Calculated properties

Formula  Space group  expt.  Theory  Remark  Result
InAg2Y3  P4/mmm  -  DFT-r2SCAN  metallic, and in good metals electrons carry most of the heat  electronic part of the thermal conductivity at 300 K derived from the electrical resistivity via the W–F law 19 W m⁻¹ K⁻¹; Pugh ratio (K/G) 2.26; P-wave velocity VP 4.05 km s⁻¹; vt 2.14 km s⁻¹; average sound speed v_avg 2.39 km s⁻¹; Debye temperature (ΘD) 244 K; minimum lattice thermal conductivity κ_min 0.55 W m⁻¹ K⁻¹
InRhPr  P-62m  -  DFT-r2SCAN  metallic, and in good metals electrons carry most of the heat  electronic part of the thermal conductivity at 300 K derived from the electrical resistivity via the W–F law 10 W m⁻¹ K⁻¹; Pugh ratio (K/G) 3.02; P-wave velocity VP 3.98 km s⁻¹; vt 1.91 km s⁻¹; average sound speed v_avg 2.14 km s⁻¹; Debye temperature (ΘD) 225 K; minimum lattice thermal conductivity κ_min 0.54 W m⁻¹ K⁻¹
Ni2La2GeAs  P-6m2  -  DFT-r2SCAN  metallic, and in good metals electrons carry most of the heat  electronic part of the thermal conductivity at 300 K derived from the electrical resistivity via the W–F law 16 W m⁻¹ K⁻¹; Pugh ratio (K/G) 2.49; P-wave velocity VP 4.58 km s⁻¹; vt 2.34 km s⁻¹; average sound speed v_avg 2.62 km s⁻¹; Debye temperature (ΘD) 283 K; minimum lattice thermal conductivity κ_min 0.68 W m⁻¹ K⁻¹
AlAuNb4C2  P-6m2  -  DFT-r2SCAN  metallic, and in good metals electrons carry most of the heat  electronic part of the thermal conductivity at 300 K derived from the electrical resistivity via the W–F law 25 W m⁻¹ K⁻¹; Pugh ratio (K/G) 1.91; P-wave velocity VP 6.19 km s⁻¹; vt 3.44 km s⁻¹; average sound speed v_avg 3.83 km s⁻¹; Debye temperature (ΘD) 465 K; minimum lattice thermal conductivity κ_min 1.2 W m⁻¹ K⁻¹
Heusler SnPd2Dy  -  -  DFT-r2SCAN  metallic, and in good metals electrons carry most of the heat  electronic part of the thermal conductivity at 300 K derived from the electrical resistivity via the W–F law 8.5 W m⁻¹ K⁻¹; Pugh ratio (K/G) 5.09; P-wave velocity VP 3.77 km s⁻¹; vt 1.49 km s⁻¹; average sound speed v_avg 1.69 km s⁻¹; Debye temperature (ΘD) 188 K; minimum lattice thermal conductivity κ_min 0.53 W m⁻¹ K⁻¹
LaCu3  R-3m  -  DFT-r2SCAN  metallic, and in good metals electrons carry most of the heat  electronic part of the thermal conductivity at 300 K derived from the electrical resistivity via the W–F law 23 W m⁻¹ K⁻¹; Pugh ratio (K/G) 2.98; P-wave velocity VP 4.04 km s⁻¹; vt 1.94 km s⁻¹; average sound speed v_avg 2.18 km s⁻¹; Debye temperature (ΘD) 245 K; minimum lattice thermal conductivity κ_min 0.63 W m⁻¹ K⁻¹
Al6Ag4Ba  P-6m2  -  DFT-r2SCAN  metallic, and in good metals electrons carry most of the heat  Wiedemann–Franz estimate of the electron thermal conductivity in PBEsol at 300 K 42 W m⁻¹ K⁻¹; Pugh ratio (K/G) 2.09; P-wave velocity VP 4.72 km s⁻¹; vt 2.55 km s⁻¹; average sound speed v_avg 2.84 km s⁻¹; Debye temperature (ΘD) 315 K; minimum lattice thermal conductivity κ_min 0.76 W m⁻¹ K⁻¹
Al4InRhY  P4/mmm  -  DFT-r2SCAN  metallic, and in good metals electrons carry most of the heat  electronic part of the thermal conductivity at 300 K derived from the electrical resistivity via the W–F law 59 W m⁻¹ K⁻¹; Pugh ratio (K/G) 1.52; P-wave velocity VP 5.94 km s⁻¹; vt 3.52 km s⁻¹; average sound speed v_avg 3.90 km s⁻¹; Debye temperature (ΘD) 436 K; minimum lattice thermal conductivity κ_min 1.0 W m⁻¹ K⁻¹
YPdAuSi2  I-4m2  -  DFT-r2SCAN  metallic, and in good metals electrons carry most of the heat  electronic part of the thermal conductivity at 300 K derived from the electrical resistivity via the W–F law 57 W m⁻¹ K⁻¹; Pugh ratio (K/G) 2.37; P-wave velocity VP 5.03 km s⁻¹; vt 2.61 km s⁻¹; average sound speed v_avg 2.92 km s⁻¹; Debye temperature (ΘD) 335 K; minimum lattice thermal conductivity κ_min 0.84 W m⁻¹ K⁻¹
V3C  Cmcm  -  DFT-r2SCAN  metallic, and in good metals electrons carry most of the heat  electronic part of the thermal conductivity at 300 K derived from the electrical resistivity via the W–F law 36 W m⁻¹ K⁻¹; Pugh ratio (K/G) 1.80; P-wave velocity VP 8.41 km s⁻¹; vt 4.75 km s⁻¹; average sound speed v_avg 5.28 km s⁻¹; Debye temperature (ΘD) 713 K; minimum lattice thermal conductivity κ_min 2.0 W m⁻¹ K⁻¹
Sn2Mo  I4/mcm  -  DFT-r2SCAN  metallic, and in good metals electrons carry most of the heat  electronic part of the thermal conductivity at 300 K derived from the electrical resistivity via the W–F law 30 W m⁻¹ K⁻¹; Pugh ratio (K/G) 1.51; P-wave velocity VP 5.19 km s⁻¹; vt 3.07 km s⁻¹; average sound speed v_avg 3.40 km s⁻¹; Debye temperature (ΘD) 369 K; minimum lattice thermal conductivity κ_min 0.83 W m⁻¹ K⁻¹
Ru2SrGeP  I4mm  -  DFT-r2SCAN  metallic, and in good metals electrons carry most of the heat  electronic part of the thermal conductivity at 300 K derived from the electrical resistivity via the W–F law 32 W m⁻¹ K⁻¹; Pugh ratio (K/G) 1.37; P-wave velocity VP 4.89 km s⁻¹; vt 2.98 km s⁻¹; average sound speed v_avg 3.29 km s⁻¹; Debye temperature (ΘD) 371 K; minimum lattice thermal conductivity κ_min 0.87 W m⁻¹ K⁻¹
Ti7SiN8  Fm-3m  -  DFT-r2SCAN  metallic, and in good metals electrons carry most of the heat  electronic part of the thermal conductivity at 300 K derived from the electrical resistivity via the W–F law 21 W m⁻¹ K⁻¹; Pugh ratio (K/G) 1.64; P-wave velocity VP 9.94 km s⁻¹; vt 5.76 km s⁻¹; average sound speed v_avg 6.40 km s⁻¹; Debye temperature (ΘD) 906 K; minimum lattice thermal conductivity κ_min 2.7 W m⁻¹ K⁻¹
AlCu2Ca  R-3m  -  DFT-r2SCAN  metallic, and in good metals electrons carry most of the heat  electronic part of the thermal conductivity at 300 K derived from the electrical resistivity via the W–F law 110 W m⁻¹ K⁻¹; Pugh ratio (K/G) 1.80; P-wave velocity VP 5.10 km s⁻¹; vt 2.88 km s⁻¹; average sound speed v_avg 3.20 km s⁻¹; Debye temperature (ΘD) 356 K; minimum lattice thermal conductivity κ_min 0.84 W m⁻¹ K⁻¹
Ir2Nb2Ca  I4/mmm  -  DFT-r2SCAN  metallic, and in good metals electrons carry most of the heat  electronic part of the thermal conductivity at 300 K derived from the electrical resistivity via the W–F law 38 W m⁻¹ K⁻¹; Pugh ratio (K/G) 2.88; P-wave velocity VP 4.83 km s⁻¹; vt 2.35 km s⁻¹; average sound speed v_avg 2.64 km s⁻¹; Debye temperature (ΘD) 287 K; minimum lattice thermal conductivity κ_min 0.71 W m⁻¹ K⁻¹
Mo5B2P  I4/mcm  Debye temperature = 501 K (tetragonal Cr5B3 type, ceramic, calorimetric, heat capacity)  DFT-r2SCAN  metallic, and in good metals electrons carry most of the heat  electronic part of the thermal conductivity at 300 K derived from the electrical resistivity via the W–F law 15 W m⁻¹ K⁻¹; Pugh ratio (K/G) 2.22; P-wave velocity VP 7.21 km s⁻¹; vt 3.83 km s⁻¹; average sound speed v_avg 4.28 km s⁻¹; Debye temperature (ΘD) 551 K; minimum lattice thermal conductivity κ_min 1.5 W m⁻¹ K⁻¹
Al2ScB6  P6/mmm  -  DFT-r2SCAN  metallic, and in good metals electrons carry most of the heat  electronic part of the thermal conductivity at 300 K derived from the electrical resistivity via the W–F law 63 W m⁻¹ K⁻¹; Pugh ratio (K/G) 1.31; P-wave velocity VP 10.8 km s⁻¹; vt 6.65 km s⁻¹; average sound speed v_avg 7.34 km s⁻¹; Debye temperature (ΘD) 1053 K; minimum lattice thermal conductivity κ_min 3.1 W m⁻¹ K⁻¹
FeB-type zirconium monogermanide  -  -  DFT-r2SCAN  metallic, and in good metals electrons carry most of the heat  electronic part of the thermal conductivity at 300 K derived from the electrical resistivity via the W–F law 27 W m⁻¹ K⁻¹; Pugh ratio (K/G) 1.74; P-wave velocity VP 5.68 km s⁻¹; vt 3.24 km s⁻¹; average sound speed v_avg 3.60 km s⁻¹; Debye temperature (ΘD) 403 K; minimum lattice thermal conductivity κ_min 0.96 W m⁻¹ K⁻¹
Mo2W4NbTa  P-4m2  -  DFT-r2SCAN  metallic, and in good metals electrons carry most of the heat  electronic part of the thermal conductivity at 300 K derived from the electrical resistivity via the W–F law 130 W m⁻¹ K⁻¹; Pugh ratio (K/G) 2.25; P-wave velocity VP 5.36 km s⁻¹; vt 2.83 km s⁻¹; average sound speed v_avg 3.16 km s⁻¹; Debye temperature (ΘD) 372 K; minimum lattice thermal conductivity κ_min 0.96 W m⁻¹ K⁻¹
Ta2Se  C2/m  Ta2Se (layered tetragonal, tP6, P4/nmm): Debye temperature = 271 K (ceramic, calorimetric, heat capacity)  DFT-r2SCAN  metallic, and in good metals electrons carry most of the heat  electronic part of the thermal conductivity at 300 K derived from the electrical resistivity via the W–F law 8.3 W m⁻¹ K⁻¹; Pugh ratio (K/G) 2.07; P-wave velocity VP 4.22 km s⁻¹; vt 2.29 km s⁻¹; average sound speed v_avg 2.56 km s⁻¹; Debye temperature (ΘD) 288 K; minimum lattice thermal conductivity κ_min 0.70 W m⁻¹ K⁻¹
IrCoW2  P4/mmm  -  DFT-r2SCAN  metallic, and in good metals electrons carry most of the heat  electronic part of the thermal conductivity at 300 K derived from the electrical resistivity via the W–F law 69 W m⁻¹ K⁻¹; Pugh ratio (K/G) 1.84; P-wave velocity VP 5.29 km s⁻¹; vt 2.97 km s⁻¹; average sound speed v_avg 3.31 km s⁻¹; Debye temperature (ΘD) 408 K; minimum lattice thermal conductivity κ_min 1.1 W m⁻¹ K⁻¹
Pd2La2SiAs  P-6m2  -  DFT-r2SCAN  metallic, and in good metals electrons carry most of the heat  electronic part of the thermal conductivity at 300 K derived from the electrical resistivity via the W–F law 17 W m⁻¹ K⁻¹; Pugh ratio (K/G) 2.64; P-wave velocity VP 4.50 km s⁻¹; vt 2.26 km s⁻¹; average sound speed v_avg 2.54 km s⁻¹; Debye temperature (ΘD) 267 K; minimum lattice thermal conductivity κ_min 0.63 W m⁻¹ K⁻¹
ZnRu3Y4  P4/mmm  -  DFT-r2SCAN  metallic, and in good metals electrons carry most of the heat  electronic part of the thermal conductivity at 300 K derived from the electrical resistivity via the W–F law 57 W m⁻¹ K⁻¹; Pugh ratio (K/G) 2.18; P-wave velocity VP 4.75 km s⁻¹; vt 2.54 km s⁻¹; average sound speed v_avg 2.83 km s⁻¹; Debye temperature (ΘD) 310 K; minimum lattice thermal conductivity κ_min 0.74 W m⁻¹ K⁻¹
In6YLa  P4/mmm  -  DFT-r2SCAN  metallic, and in good metals electrons carry most of the heat  Wiedemann–Franz estimate of the electron thermal conductivity in PBEsol at 300 K 47 W m⁻¹ K⁻¹; Pugh ratio (K/G) 1.97; P-wave velocity VP 3.62 km s⁻¹; vt 1.99 km s⁻¹; average sound speed v_avg 2.22 km s⁻¹; Debye temperature (ΘD) 224 K; minimum lattice thermal conductivity κ_min 0.48 W m⁻¹ K⁻¹